{"compound": "BiCrO3", "space_group": "P4mm", "method": "PBEsol", "remark": "not the ground state", "formation energy [eV/atom]": -1.58}
{"compound": "ordered Ta0.5Nb0.5Sb", "space_group": "Pc, No. 7", "method": "PBEsol", "bulk modulus [GPa]": 143}
{"compound": "ordered In1.5Ga0.5S3", "space_group": "R3, No. 146", "system": "+3% isotropic strain within the (0001) plane", "method": "r²SCAN", "mean electron effective mass [m_e]": 0.08}
{"compound": "TlGaSSe", "system": "two-dimensional structure", "method": "PBEsol", "calculated smallest direct gap [eV]": 1.415}
{"compound": "SbB7N8", "space_group": "Amm2, No. 38", "method": "rev-vdW-DF2", "remark": "doubtful", "density of states within about 0.4 eV of the Fermi level [states/eV per atom]": 0.185}
{"compound": "CuAu-ordered Ga0.5Al0.5As", "space_group": "P-4m2, No. 115", "method": "PBE0", "calculated band gap [eV]": 2.53}
{"compound": "Pb4C3Ge", "space_group": "P-4m2, No. 115", "system": "at 6 GPa", "method": "r²SCAN", "density of states within about 0.2 eV of the Fermi level [states/eV per atom]": 0.182}
{"compound": "HfCl4", "space_group": "P2/c, No. 13", "method": "r2SCAN+D3(BJ)", "lattice constant a [Å]": 6.286, "lattice constant b [Å]": 7.317, "lattice constant c [Å]": 6.168, "density [g/cm³]": 3.964, "mean distance to the nearest neighbour [Å]": 2.368, "β of the conventional cell [°]": 108.9, "observed": "a = 6.327, b = 7.377, c = 6.2 Å (diffraction, on the paper's own axes), density = 3.9 g/cm³"}
{"compound": "TiVO4", "space_group": "P-42_1m, No. 113", "system": "-3% isotropic strain within the (100) plane", "method": "PBEsol", "lattice constant c [Å]": 5.612, "density [g/cm³]": 4.590, "mean distance to the nearest neighbour [Å]": 1.889, "shortest distance from V to its first shell of neighbours [Å]": 1.871, "longest distance from V to its first shell of neighbours [Å]": 1.941, "strain normal to the (100) plane [%]": 3.565}
{"compound": "hcp Co", "space_group": "P63/mmc", "method": "PBEsol", "volume [Å³/atom]": 10.4, "observed": "volume = 11.07 Å³/atom (diffraction)"}
{"compound": "fluorite TiO2", "space_group": "Fm-3m", "method": "MACE-MPA-0+D3(BJ) (machine-learned potential)", "energy relative to the rutile structure [meV/atom]": 213.3}
{"compound": "NiCoO2", "space_group": "R-3m, No. 166", "method": "PBE", "remark": "doubtful", "density of states within about 0.2 eV of the Fermi level [states/eV per atom]": 0.425, "mean Fermi velocity [10⁵ m/s]": 2.351}
{"compound": "TaNbO5", "space_group": "P2/m, No. 10", "method": "PBEsol", "shortest distance from O to its first shell of neighbours [Å]": 1.805, "longest distance from O to its first shell of neighbours [Å]": 1.922}
{"compound": "GeC3", "space_group": "P-4m2, No. 115", "method": "rev-vdW-DF2", "shear modulus (Hill average) [GPa]": 226.9, "Young's modulus (Hill average) [GPa]": 521.4, "elastic constant C11 [GPa]": 555.9, "elastic constant C12 [GPa]": 32.02, "elastic constant C13 [GPa]": 118.2}
{"compound": "zinc-blende Sn0.5Ge0.5", "method": "r²SCAN", "bulk modulus [GPa]": 55}
{"compound": "ScGa3O6", "space_group": "R3, No. 146", "method": "PBE", "remark": "doubtful: it includes the strain energy of another functional's geometry", "formation energy [eV/atom]": -2.13}